Q: What does r2SCAN give for In3Al2N4As (space group R3m) (remark: without LO-TO splitting)?
A: The ω_max(Γ) is 726 cm⁻¹.

Task: estimate the PET-OMat-S (machine-learned potential) result for AlCaSiZn2 (space group No. 44) (remark: without LO-TO splitting).
Answer: ω_max(Γ) 352 cm⁻¹

Task: estimate the PET-OMat-S (machine-learned potential) result for MgVO3 (space group Cmcm) (+0.8% biaxial strain in the (100) plane) (remark: without LO-TO splitting).
Answer: ω_max(Γ) 937 cm⁻¹

Q: What does r2SCAN give for Al3AsP2 (space group No. 115) (pressurized to 3 GPa) (remark: without LO-TO splitting)?
A: The ω_max(Γ) is 490 cm⁻¹.

Task: estimate the r2SCAN result for chalcopyrite CuInS2 (space group No. 122) ((100) plane strained biaxially by -3%) (remark: without LO-TO splitting).
Answer: ω_max(Γ) 328 cm⁻¹
In experiments on unstrained CuInS2 (I-42d), the highest zone-centre phonon is 328 cm⁻¹ (infrared spectroscopy).

Task: estimate the r2SCAN result for Ni2Si2Ti (space group No. 139) (pressurized to 10 GPa) (remark: without LO-TO splitting).
Answer: ω_max(Γ) 602 cm⁻¹

Task: estimate the PBEsol result for CaNNbO2 (space group No. 99) (remark: without LO-TO splitting).
Answer: ω_max(Γ) 834 cm⁻¹

Task: estimate the r2SCAN+D3(BJ) result for PtNb2S4Se2 (space group C2/m) (remark: without LO-TO splitting).
Answer: ω_max(Γ) 382 cm⁻¹

Task: estimate the PBEsol result for CdHgSe3Zn (space group No. 9) (uniaxially strained by +1% along [010]) (remark: without LO-TO splitting).
Answer: ω_max(Γ) 209 cm⁻¹

Task: estimate the r2SCAN result for AuCuGa2O4 (space group No. 187) (pressurized to 8 GPa) (remark: without LO-TO splitting).
Answer: ω_max(Γ) 784 cm⁻¹

Q: What does r2SCAN give for MoPd5 (space group Cmmm) (remark: without LO-TO splitting)?
A: The ω_max(Γ) is 219 cm⁻¹.

Task: estimate the EAM (force field) result for AgPd2W (space group No. 123) ((001) plane strained biaxially by +1.5%, remaining dimensions unchanged) (remark: without LO-TO splitting).
Answer: ω_max(Γ) 179 cm⁻¹

Task: estimate the PET-OMat-S (machine-learned potential) result for GaMgPt2 (space group No. 139) (remark: without LO-TO splitting).
Answer: ω_max(Γ) 292 cm⁻¹

Task: estimate the r2SCAN result for AuGaTe2 (space group No. 122) (remark: without LO-TO splitting).
Answer: ω_max(Γ) 199 cm⁻¹

Q: What does PBEsol give for ordered Ga0.25Al0.75N (space group No. 215) (pressurized to 20 GPa) (remark: without LO-TO splitting)?
A: The ω_max(Γ) is 776 cm⁻¹.

Q: What does PET-MAD-S 1.6 (machine-learned potential) give for AlAs6BGa4 (space group No. 156) (remark: without LO-TO splitting)?
A: The ω_max(Γ) is 625 cm⁻¹.

Q: What does r2SCAN give for AlCl6La (space group No. 225) (remark: without LO-TO splitting)?
A: The ω_max(Γ) is 355 cm⁻¹.

Q: What does PBEsol give for MgLa2 (space group Cmcm) (+1% biaxial strain in the (001) plane, other dimensions held) (remark: without LO-TO splitting)?
A: The ω_max(Γ) is 190 cm⁻¹.

Q: What does PBEsol give for elpasolite Cl6Cs2FeNa (under +1.5% shear between [001] and [110]) (remark: without LO-TO splitting)?
A: The ω_max(Γ) is 285 cm⁻¹.
Measurements on unstrained Cl6Cs2FeNa (Fm-3m) find a highest zone-centre phonon of 299.7 cm⁻¹ (single crystal, 110 K, polarised Raman scattering).

Q: What does GFN1-xTB (tight binding) give for Al3As2P (space group No. 156) (remark: without LO-TO splitting)?
A: The ω_max(Γ) is 408 cm⁻¹.

Task: estimate the r2SCAN result for Ca2CoLa4Ni3 (space group No. 8) ((001) plane strained biaxially by +1%) (remark: without LO-TO splitting).
Answer: ω_max(Γ) 165 cm⁻¹

Q: What does vdW-DF3-opt1 give for AuCa2Ga (space group No. 225) (remark: without LO-TO splitting)?
A: The ω_max(Γ) is 202 cm⁻¹.

Task: estimate the PET-OMat-S (machine-learned potential) result for AcClS (space group No. 216) ((111) plane strained biaxially by +0.5%) (remark: without LO-TO splitting).
Answer: ω_max(Γ) 210 cm⁻¹

Q: What does HSE06 give for B3GaP4 (space group P3m1) (remark: without LO-TO splitting)?
A: The ω_max(Γ) is 790 cm⁻¹.

Q: What does EAM (force field) give for AgTi4 (space group No. 139) (under +4.5% shear between [100] and [001]) (remark: without LO-TO splitting)?
A: The ω_max(Γ) is 276 cm⁻¹.

Task: estimate the PBEsol result for AgCaIn5 (space group No. 123) (remark: without LO-TO splitting).
Answer: ω_max(Γ) 183 cm⁻¹

Q: What does PBEsol give for Nb2Ta3Zn (space group No. 123) (remark: without LO-TO splitting)?
A: The ω_max(Γ) is 216 cm⁻¹.

Task: estimate the r2SCAN result for CN4Ti2 (space group No. 164) (remark: without LO-TO splitting).
Answer: ω_max(Γ) 2101 cm⁻¹

Q: What does r2SCAN give for HfTiO (space group P3m1) (remark: without LO-TO splitting)?
A: The ω_max(Γ) is 449 cm⁻¹.

Task: estimate the PET-OMat-S (machine-learned potential) result for ordered Cd0.25Mg0.25Zn0.5Te (space group No. 82) (remark: without LO-TO splitting).
Answer: ω_max(Γ) 237 cm⁻¹

Task: estimate the r2SCAN result for MgHg3S4 (space group I-42m) (remark: without LO-TO splitting).
Answer: ω_max(Γ) 337 cm⁻¹

Task: estimate the HSE06 result for MgAuZn2 (space group I4/mmm) (on the lattice of MgPdZn2) (remark: without LO-TO splitting).
Answer: ω_max(Γ) 286 cm⁻¹